DFT results

Q: What does GGA-PBEsol give for ZrSnSe4 (I-4) (remark: doubtful)?
A: The hole mass (harmonic mean over directions) is 0.644 m_e.

Task: estimate the HSE06@PBE result for orthorhombic CdZnSeTe (Pmm2) (-1% biaxial strain parallel to (001)).
Answer: calculated band gap 1.49 eV

Q: What does B3LYP give for trigonal ScGe2SbTe5 (P3m1) (-0.8% biaxial strain parallel to (0001)) (remark: doubtful: the step to a band edge, which was taken from another method's bands, may not hold here)?
A: The calculated band gap is 1.11 eV.

Q: What does r²SCAN give for tetragonal YSc2In2N5 (I4/mmm)?
A: The density is 6.269 g/cm³ and the mean distance to the nearest neighbour is 2.258 Å.

Q: What does GGA-PBE give for hexagonal FeSn (iron monostannide) (P6/mmm) (at the lattice parameters of FeGe)?
A: The net moment is 0.62 μB/atom.

Q: What does PET-OMat-S (machine-learned potential) give for hexagonal NaScNi4Si2 (P-6m2)?
A: The shear modulus (Hill average) is 40.98 GPa, the Young's modulus (Hill average) is 101.7 GPa, the elastic constant C11 is 198.5 GPa, the elastic constant C12 is 80.20 GPa, the elastic constant C13 is 19.44 GPa and the elastic constant C33 is 66.39 GPa.

Q: What does r2SCAN+D3(BJ)-ATM give for monoclinic HfGeSi2O8 (Pm)?
A: The volume is 9.3 Å³/atom.

Task: estimate the GGA-PBE result for an atomically thin sheet of MnPS3 (manganese phosphorus trisulfide) (+1.5% equibiaxial in-plane strain).
Answer: ionization energy 5.40 eV

Q: What does B3PW91 give for orthorhombic GaAl3As3Sb (Pmm2)?
A: The calculated smallest direct gap is 2.037 eV.

Q: What does Tersoff (force field) give for SiGe (P3m1) (+3% biaxial strain in the (0001) plane, other dimensions held)?
A: The energy relative to the unstrained cell is 24.42 meV/atom and the mean in-plane stress, positive in tension is 5.741 GPa.

Q: What does r²SCAN give for orthorhombic PdNiSi2 (Pmn21) (uniaxially strained by -0.5% along [001])?
A: The density of states within about 0.2 eV of the Fermi level is 0.270 states/eV per atom.

Task: estimate the HSE06@PBE result for tetragonal Ba2Cd2BiAsF2 (P4mm).
Answer: calculated band gap 1.05 eV

Q: What does GGA-PBE give for AgCuCl2 (P3m1) (+1.2% biaxial strain in the (0001) plane)?
A: The strain normal to the (0001) plane is -1.159 %.

Q: What does MACE-MPA-0 (machine-learned potential) give for orthorhombic HfTiGe2 (Pmma) (+3.6% biaxial strain parallel to (001))?
A: The volume is 18.0 Å³/atom.

Q: What does PET-OMat-S (machine-learned potential) give for orthorhombic Ti3VSi8 (Amm2)?
A: The bulk modulus is 136 GPa.

Q: What does GGA-PBE give for trigonal YScGaN3 (P3m1) (+1.5% biaxial strain parallel to (0001))?
A: The hole mass (harmonic mean over directions) is 0.574 m_e, the energy relative to the unstrained cell is 6.526 meV/atom and the mean in-plane stress, positive in tension is 5.791 GPa.

Task: estimate the vdW-DF2 result for cubic PtNiSi (F-43m) (+1.5% biaxial strain parallel to (110)).
Answer: calculated band gap 0.00 eV
When unstrained PtNiSi (P-62m) is measured, the band gap is 0 eV (metallic, no gap).

Task: estimate the SevenNet-l3i5 (machine-learned potential) result for orthorhombic platinum monogermanide.
Answer: volume 16.9 Å³/atom
Experiment gives it a volume of 16.08 Å³/atom (diffraction).

Q: What does HSE06@PBE give for GaAl4P5 (I-4)?
A: The calculated smallest direct gap is 2.812 eV.

Q: What does LDA give for cubic CuPtSb (F-43m)?
A: The bulk modulus is 149 GPa.

Q: What does GGA-PBEsol give for an atomically thin sheet of ZrTi2SnS8 (+2% equibiaxial in-plane strain)?
A: The mean distance to the nearest neighbour is 2.449 Å, the height between the outermost atoms is 3.161 Å, the shortest distance from Ti to its first shell of neighbours is 2.345 Å and the longest distance from Ti to its first shell of neighbours is 2.553 Å.

Q: What does GGA-PBE give for orthorhombic InGaAl3P5 (Imm2)?
A: The calculated band gap is 1.42 eV.

Task: estimate the PBE+D3(BJ) result for trigonal HfZrS2Se2 (P-3m1) (-2% biaxial strain parallel to (0001)).
Answer: energy relative to the unstrained cell 7.470 meV/atom and mean in-plane stress, positive in tension -2.774 GPa

Task: estimate the r²SCAN result for tetragonal Sr4As2O (I4/mmm).
Answer: calculated smallest direct gap 1.613 eV

Q: What does mBJ give for TiWO5 (C2) (remark: doubtful)?
A: The mean electron mass is 2.14 m_e.

Task: estimate the PET-MAD-S 1.6+D3(BJ) (machine-learned potential) result for orthorhombic RbKAl2F8 (Cmmm).
Answer: volume 13.2 Å³/atom

Q: What does rigid-ion Morse (force field) give for Zn4GeSiO8 (P3m1)?
A: The elastic constant C44 is 58.12 GPa, the Poisson's ratio (Hill average) is 0.356, the longitudinal speed of sound in a polycrystal is 5.505 km/s, the transverse speed of sound in a polycrystal is 2.602 km/s and the elastic Debye temperature is 395.4 K.

Task: estimate the LDA result for 1T-platinum diselenide.
Answer: density of states at the Fermi level 0.268 states/eV per atom and mean Fermi velocity 4.259 10⁵ m/s

Q: What does LDA give for cubic RbBr (rubidium bromide) (Pm-3m) (+2% biaxial strain in (001), no Poisson relaxation)?
A: The energy relative to the unstrained cell is 4.154 meV/atom and the mean in-plane stress, positive in tension is 1.020 GPa.

Q: What does PET-OMAD-S (machine-learned potential) give for C11b tungsten disilicide (uniaxially strained by -1.5% along [100]) (remark: without LO-TO splitting)?
A: The top optical phonon is 424 cm-1.
Experimentally, WSi2 (I4/mmm) has a highest zone-centre phonon of 450 cm⁻¹ (film, Raman scattering).

Task: estimate the rev-vdW-DF2 result for tetragonal SnCdO2 (P4/nmm).
Answer: energy of formation -1.03 eV/atom

Task: estimate the rev-vdW-DF2 result for tetragonal WPdGe (P4/nmm).
Answer: calculated band gap 0.00 eV